{"compound": "CrF6", "space_group": "R-3", "system": "at 2 GPa", "method": "hybrid DFT (HSE06)", "calculated smallest direct gap [eV]": 3.370}
{"compound": "trigonal Hf2PtS2Se4", "space_group": "P3m1, trigonal", "method": "HISS", "calculated smallest direct gap [eV]": 2.080}
{"compound": "tetragonal ZnAl6SiN8", "space_group": "P-42m, tetragonal", "method": "hybrid DFT (HSE06)", "calculated smallest direct gap [eV]": 4.021}
{"compound": "BaCa2As2", "space_group": "P-3m1", "system": "on the lattice of BaCa2P2", "method": "revM11", "calculated smallest direct gap [eV]": 6.824}
{"compound": "orthorhombic Al2PNbO8", "space_group": "Cmmm, orthorhombic", "method": "M06-SX", "calculated smallest direct gap [eV]": 3.276}
{"compound": "tetragonal InGaB2N4", "space_group": "I-42m, tetragonal", "system": "+1.6% [001] uniaxial strain", "method": "DD-PBE0", "calculated smallest direct gap [eV]": 3.065}
{"compound": "tetragonal CsRbLi2S2", "space_group": "P4mm, tetragonal", "method": "evGW0@PBEsol", "calculated smallest direct gap [eV]": 4.515}
{"compound": "tetragonal Al5P4Sb", "space_group": "I-4, tetragonal", "method": "hybrid DFT (HSE06)", "calculated smallest direct gap [eV]": 2.359}
{"compound": "monoclinic As2Se3", "space_group": "C2/m, monoclinic", "method": "HSE06+D3(BJ)", "calculated smallest direct gap [eV]": 1.119, "experiment": "As2Se3 (phase not stated): smallest direct gap 2.2 eV (single crystal, optical absorption and photoconduction)"}
{"compound": "trigonal BaSrCa2O2Te2", "space_group": "P3m1, trigonal", "method": "r2SCAN+D4", "calculated smallest direct gap [eV]": 2.361}
{"compound": "trigonal SrMg2H6", "space_group": "P-31m, trigonal", "method": "hybrid DFT (HSE06)", "calculated smallest direct gap [eV]": 4.027}
{"compound": "rhombohedral Sr3Lu4O9", "space_group": "R32, rhombohedral", "system": "lattice parameters set to Ba3Lu4O9 values", "method": "HISS+SOC", "calculated smallest direct gap [eV]": 5.226}
{"compound": "hexagonal Mg3N2", "space_group": "P6_3/mmc, hexagonal", "system": "(0001) biaxial strain, ε = +3%", "method": "hybrid DFT (HSE06)", "calculated smallest direct gap [eV]": 2.366, "experiment": "unstrained Mg3N2 (anti-bixbyite, Ia-3): band gap 2.8 eV"}
{"compound": "monoclinic Hf3GeO8", "space_group": "C2/m, monoclinic", "system": "lattice parameters set to Ti3GeO8 values", "method": "TASK", "remark": "doubtful: the cells may differ in a second way, such as a distortion that only some of them made, so their differences needn't come from the stated change", "calculated smallest direct gap [eV]": 4.838}
{"compound": "rhombohedral KAsF6", "space_group": "R-3, rhombohedral", "system": "-3% [0001] uniaxial strain", "method": "DD-PBE0", "calculated smallest direct gap [eV]": 12.39}
{"compound": "GaAlN2", "space_group": "P3m1", "method": "MN15", "calculated smallest direct gap [eV]": 5.990}
{"compound": "trigonal LiTlS", "space_group": "P3m1, trigonal", "method": "QSGW", "calculated smallest direct gap [eV]": 3.334}
{"compound": "Sr5BaO6", "space_group": "C2/m", "method": "hybrid DFT (HSE06)", "calculated smallest direct gap [eV]": 4.422}
{"compound": "BiGaO3", "space_group": "Pcca", "system": "+1.2% uniaxial strain along [001]", "method": "DFT-LDA", "calculated smallest direct gap [eV]": 1.931}
{"compound": "monoclinic Cs4AuAgAs2", "space_group": "C2/m, monoclinic", "method": "DD-RSH-CAM", "calculated smallest direct gap [eV]": 2.003}
{"compound": "Sn5S4Se", "space_group": "I4/mmm", "method": "hybrid DFT (HSE06)", "remark": "doubtful: the gap is so narrow that the bands may be crossed or inverted", "calculated smallest direct gap [eV]": 0.048, "experiment": "SnS0.8Se0.2 (alloy, orthorhombic, Pnma): smallest direct gap 1.2 eV (film, UV-Vis transmission)"}
{"compound": "InAl3Sb2As2", "space_group": "Cm", "system": "-0.8% biaxial strain in the (010) plane", "method": "hybrid DFT (HSE06)", "calculated smallest direct gap [eV]": 0.713, "energy relative to the unstrained cell [meV/atom]": 1.384, "mean in-plane stress, positive in tension [GPa]": -1.018}
{"compound": "LuH2Br", "space_group": "R-3m", "method": "HSE06+D3(BJ)", "calculated smallest direct gap [eV]": 2.730, "hole mass (harmonic mean over directions) [m_e]": 0.242, "shear modulus (Hill average) [GPa]": 30.05, "Young's modulus (Hill average) [GPa]": 74.36, "elastic constant C11 [GPa]": 153.3, "elastic constant C12 [GPa]": 36.49}
{"compound": "tetragonal Na2SrAsF", "space_group": "P4/mmm, tetragonal", "method": "DFT (r2SCAN)", "calculated smallest direct gap [eV]": 1.197}
{"compound": "rock-salt NaF", "space_group": "Fm-3m", "system": "-1.5% biaxial strain in the (111) plane", "method": "PBEsol+D3", "calculated smallest direct gap [eV]": 6.345, "experiment": "unstrained NaF (NaCl structure, Fm-3m): band gap 11.6 eV"}
{"compound": "SiO2", "space_group": "Cc", "system": "+1.6% biaxial strain in the (010) plane", "method": "r2SCAN+D4", "calculated smallest direct gap [eV]": 6.321, "experiment": "unstrained SiO2 (P42/mnm): optical gap 8.75 eV (single crystal, 290 K, optical absorption threshold)"}
{"compound": "monoclinic VBiO5", "space_group": "C2/c, monoclinic", "method": "r2SCAN50+SOC", "calculated smallest direct gap [eV]": 5.378}
{"compound": "Sr2H4SeS3", "space_group": "Cm", "system": "-1% uniaxial strain along [001]", "method": "HSE06+D3(BJ)", "calculated smallest direct gap [eV]": 4.423, "energy relative to the unstrained cell [meV/atom]": 0.144, "uniaxial stress, positive in tension [GPa]": -0.206}
{"compound": "rhombohedral Mg4CdSe5", "space_group": "R3m, rhombohedral", "method": "TM", "calculated smallest direct gap [eV]": 1.948}
{"compound": "rhombohedral MgPb2ZnTe4", "space_group": "R3m, rhombohedral", "method": "DFT-LDA", "calculated smallest direct gap [eV]": 1.046}
{"compound": "tetragonal Ba3InO4F", "space_group": "I4/mcm, tetragonal", "method": "hybrid DFT (HSE06)", "calculated smallest direct gap [eV]": 4.778}
{"compound": "rhombohedral LiCuHfBr6", "space_group": "R3, rhombohedral", "system": "+1.5% [1-100]/[0001] shear strain", "method": "HSE06+D3(BJ)", "calculated smallest direct gap [eV]": 3.558, "energy relative to the unstrained cell [meV/atom]": 0.119, "shear stress [GPa]": 0.098}